We ran PBE+D3(BJ) on monoclinic InTeI in P2₁/c, no. 14 and found that its calculated direct band gap is 1.544 eV. When the (112̄0) surface plane of delafossite copper indium oxide (6.7 Å slab) is calculated with HSE06+D3(BJ), the calculated direct band gap is 1.442 eV. We ran LDA on InSbSeTe2 in R3m (remark: doubtful: the gap is so narrow that the bands may be crossed or inverted) and found that its calculated direct band gap is 0.807 eV. We ran r²SCAN on the (010) surface of Al2PAs in Cm (7.9 Å film) and found that its calculated direct band gap is 1.820 eV. When the (101̄0) surface plane of wurtzite indium monoarsenide in P6₃mc, no. 186 (14.9 Å slab) is calculated with HSE, the calculated direct band gap is 1.048 eV. In the lab, InAs (wurtzite, P63mc) shows a band gap of 0.44 eV (nanostructure, 300 K, polarized photocurrent spectroscopy). When the (010) surface plane of orthorhombic hafnium(IV) silicate (HfSiO₄) in Cmmm, no. 65 (12.9 Å slab) is calculated with HSE06@PBE, the calculated direct band gap is 3.565 eV. When the (110) surface of ZrSiO4 in I41/amd (9.4 Å film) is calculated with r²SCAN, the calculated direct band gap is 4.848 eV. We ran HSE06@PBE on a two-dimensional crystal of orthorhombic germanium(II) selenide (2-layer) and found that its calculated direct band gap is 1.457 eV. Measurements on GeSe (Pnma) find a smallest direct gap of 1.52 eV (nanostructure, 4 layers, diffuse reflectance). We ran rev-vdW-DF2 on a sheet of Bi2Te3 in R-3m (3 layers) and found that its calculated direct band gap is 0.453 eV. When bulk Bi2Te3 (R-3m) is measured, the smallest direct gap is 0.18 eV. When the (100) surface plane of monoclinic Pb₃S₂Se in C2/m, no. 12 (6.4 Å slab) is calculated with PW91 (remark: doubtful: the gap is so narrow that the bands may be crossed or inverted), the calculated direct band gap is 0.434 eV. When a two-dimensional crystal of rhombohedral SnZnS₂ in R3m, no. 160 (4-layer) is calculated with PBE0@PBE, the calculated direct band gap is 2.422 eV. When monoclinic MoWS₄ in Pm, no. 6 is calculated with HSE06@PBE, the calculated direct band gap is 2.090 eV. Measurements on Mo0.5W0.5S2 (alloy, 2H, P63/mmc) find a smallest direct gap of 1.94 eV (80 K, reflectance spectroscopy).